{"formula": "PbBr2", "sg": "Fm-3m", "experiment": "PbBr2 (Pnma): band gap 4.1 eV (8 K, two-photon excitation spectroscopy)", "xc": "HSE", "computed minimum direct band gap [eV]": 3.89}
{"formula": "BaYCuS3", "sg": "Cmcm", "xc": "r²SCAN", "high-frequency dielectric constant ε_∞": 6.03, "lowest optical phonon frequency [cm-1]": 62, "highest Γ-point phonon frequency including LO–TO splitting [cm-1]": 333, "partial-Hessian vibrational wavenumber of Cu (other atoms frozen) [cm-1]": 125}
{"formula": "Be2CaPd2", "sg": "I4/mmm, #139", "xc": "r²SCAN", "net magnetic moment μ [μB/atom]": 0.0}
{"formula": "O5Pb2Te", "sg": "C2/c, #15", "xc": "DD-r²SCANH with spin-orbit coupling", "DD-r²SCANH direct–fundamental gap difference E_g,dir − E_g [eV]": 0.28}
{"formula": "CuOSeY", "sg": "P4/nmm, #129", "xc": "LDA", "net magnetic moment μ [μB/atom]": 0.0}
{"formula": "Sr3MgNb2O9 (strontium magnesium niobate)", "sg": "P-3m1, #164", "xc": "r²SCAN, of the electrons alone, at long wavelengths", "real part of the refractive index": 2.060, "refractive index anisotropy (Δn)": 0.034}
{"formula": "B2Li7", "sg": "P-3m1, #164", "xc": "r²SCAN", "net magnetic moment μ [μB/atom]": 0.0}
{"formula": "ZnSnN2 (zinc tin nitride)", "sg": "Pmc2_1, #26", "xc": "r²SCAN+rVV10", "net magnetic moment μ [μB/atom]": 0.0}
{"formula": "H6LiPdSr2", "sg": "P4/mmm, #123", "xc": "r²SCAN", "density [g cm⁻³]": 4.32, "energy relative to the most stable decomposition products [meV per atom]": 64, "energy of cohesion [eV/atom]": 2.86}
{"formula": "LiO3TeTl", "sg": "R3m, #160", "xc": "r²SCAN", "computed energy gap [eV]": 2.9}
{"formula": "demicheleite-(Cl) (bismuth sulfochloride)", "sg": "Pnma, #62", "xc": "r²SCAN+D4", "highest Bi-209 NQR transition frequency [MHz]": 62.6}
{"formula": "BiSbTeSe2", "sg": "R3m", "experiment": "BiSbTeSe2 (phase not stated): band gap 0.3 eV (single crystal, approximate, bulk gap of topological insulator)", "xc": "HSE", "computed energy gap [eV]": 1.0}
{"formula": "Al2N4NaTa", "sg": "R-3m, #166", "xc": "r²SCAN", "net magnetic moment μ [μB/atom]": 0.0}
{"formula": "AsBa2Br", "sg": "R-3m, #166", "xc": "r²SCAN+rVV10", "computed band gap volume deformation potential [eV]": 2.59, "pressure coefficient of the energy gap (dE_g/dp) [meV per GPa]": -90.3, "computed hydrostatic deformation potential of the lowest direct gap (dE_g^dir/dlnV) [eV]": 2.59}
{"formula": "BiCl2O2Y", "sg": "P4/nmm, #129", "xc": "r²SCAN+D4", "net magnetic moment μ [μB/atom]": 0.0}
{"formula": "AsTeTi", "sg": "Immm, #71", "xc": "r²SCAN, from the Fermi surface", "average plasma frequency [eV]": 1.61}
{"formula": "fcc ruthenium monohydride", "xc": "PBEsol with the coupling to phonons", "electronic specific heat coefficient γ [mJ/(mol K²)]": 3.91}
{"formula": "Ba2Ni", "sg": "Pa-3", "xc": "r²SCAN", "atomic volume [Å3/atom]": 38}
{"formula": "CaN2Ta", "sg": "P6_3/mmc, #194", "xc": "r²SCAN+rVV10", "photon-energy span of the optically clear window above the lowest-lying plasmon mode [eV]": 0.81, "energy width of the hyperbolic regime [eV]": 0.09, "chroma C*": 4, "CIELAB lightness": 58, "CIE a*": 0.00, "color coordinate b*": -4}
{"formula": "CaSiN2 (calcium silicon nitride)", "sg": "I-42d, #122", "xc": "r²SCAN+rVV10", "net magnetic moment μ [μB/atom]": 0.0}
{"formula": "OSb2Sr4", "sg": "I4mm, #107", "xc": "r²SCAN+rVV10", "remark": "without LO-TO splitting", "highest-frequency Γ mode without LO–TO splitting [cm-1]": 307}
{"formula": "BeMgS4", "sg": "P2_1/c, #14", "xc": "LDA", "absorption length at 30.4 nm (TDDFT) [nm]": 298.7, "absorption length at 58.4 nm (TDDFT) [nm]": 15.5, "R(30.4 nm) from TDDFT [%]": 0.29, "R(58.4 nm) from TDDFT [%]": 15.1, "optical penetration depth at 30.4 nm divided by that at 58.4 nm": 19.3}
{"formula": "CPTi2", "sg": "P6_3/mmc, #194", "xc": "GGA-PBEsol", "density [g cm⁻³]": 4.71, "D(E_F) [per eV per atom]": 0.66}
{"formula": "LaN2Tc", "sg": "P4/mmm, #123", "xc": "GGA-PBE", "formation energy from the elements [eV/atom]": -0.9}
{"formula": "Ba2NH", "sg": "R-3m", "xc": "r²SCAN+rVV10", "remark": "without LO-TO splitting", "highest-frequency Γ mode without LO–TO splitting [cm-1]": 826}
{"formula": "alpha-lead fluoride", "sg": "Pnma, #62", "experiment": "PbF2 (cubic, Fm-3m): static permittivity 29.3 (temperature doubtful, printed as about 20 K)", "xc": "HSE", "low-frequency dielectric constant": 49}
{"formula": "AlBBeTi2", "sg": "Amm2, #38", "xc": "r²SCAN", "net magnetic moment μ [μB/atom]": 0.0}
{"formula": "TaNbO3Cl4", "sg": "P1", "xc": "r²SCAN", "high-frequency dielectric constant ε_∞": 3.90}
{"formula": "K2PdI4 (potassium tetraiodopalladate)", "sg": "P4/mmm, #123", "xc": "r²SCAN", "atomic volume [Å3/atom]": 43}
{"formula": "Cs2S2Se3", "sg": "P2_12_12_1, #19", "xc": "r²SCAN+rVV10", "density [g cm⁻³]": 4.01, "energy relative to the most stable decomposition products [meV per atom]": 39, "energy of cohesion [eV/atom]": 2.98}
{"formula": "GaPS3Se", "sg": "P2_1/c, #14", "xc": "r²SCAN+rVV10", "averaged effective mass of the heavier carrier type (electron or hole) [m0]": 1.37, "mean effective mass ratio max(m_e*, m_h*)/min(m_e*, m_h*)": 1.06}
{"formula": "C2O2Tl", "sg": "C2/m, #12", "xc": "DD-r²SCANH with spin-orbit coupling", "computed energy gap [eV]": 3.8}